DFT results

HSE06 predicts that orthorhombic VIr (uniaxial strain ∥ [010]: -1.2%) (remark: without LO-TO splitting) has a top optical phonon of 395 cm-1.
rigid-ion Morse (force field) predicts that Zn2ZrO4 (Imma) (remark: without LO-TO splitting) has a top optical phonon of 829 cm-1.
PBEsol gives Y4SiSeS2 (P2/m) (remark: without LO-TO splitting) a top optical phonon of 332 cm-1.
r²SCAN gives AuInSTe (Cc) (remark: without LO-TO splitting) a top optical phonon of 360 cm-1.
PBEsol predicts that Sr3Al2As3P (C2) (-2.4% uniaxial strain along [100]) (remark: without LO-TO splitting) has a top optical phonon of 387 cm-1.
SevenNet-0 (machine-learned potential) gives Sc9Hf2Zr (Immm) (uniaxial strain ∥ [010]: -0.75%) (remark: without LO-TO splitting) a top optical phonon of 161 cm-1.
PET-MAD-S 1.6 (machine-learned potential) predicts that TaNb2Mo3 (Amm2) (remark: without LO-TO splitting) has a top optical phonon of 218 cm-1.
PET-MAD-S 1.6 (machine-learned potential) predicts that BaB2HfO6 (R-3) (remark: without LO-TO splitting) has a top optical phonon of 1220 cm-1.
HSE03 predicts that CdGa2S4 (P-42m) (remark: without LO-TO splitting) has a top optical phonon of 352 cm-1. In the lab, CdGa2S4 (I-4) shows a highest zone-centre phonon of 367 cm⁻¹ (infrared reflectivity).
PBEsol gives In2Al4P3As3 (P3m1) (-1% equibiaxial strain in (0001)) (remark: without LO-TO splitting) a top optical phonon of 452 cm-1.
HSE06 gives LaTi2PdIr (I4mm) (remark: without LO-TO splitting) a top optical phonon of 276 cm-1.
rVV10 gives CoPb2I6 (C2/m) (remark: without LO-TO splitting) a top optical phonon of 147 cm-1.
MACE-MPA-0 (machine-learned potential) predicts that TaMn4Ru (F-43m) ((111) biaxial strain, ε_∥ = +2%, ε_⊥ = 0) (remark: without LO-TO splitting) has a top optical phonon of 145 cm-1.
r²SCAN predicts that Ba2LaRuO6 (R-3) (-1% uniaxial strain along [0001]) (remark: not the ground state; without LO-TO splitting) has a top optical phonon of 740 cm-1.
r²SCAN gives emplectite (CuBiS2) (under 1.5 GPa) (remark: without LO-TO splitting) a top optical phonon of 332 cm-1.
PBEsol gives tilasite (CaMgAsO4F) (under 4 GPa) (remark: without LO-TO splitting) a top optical phonon of 856 cm-1.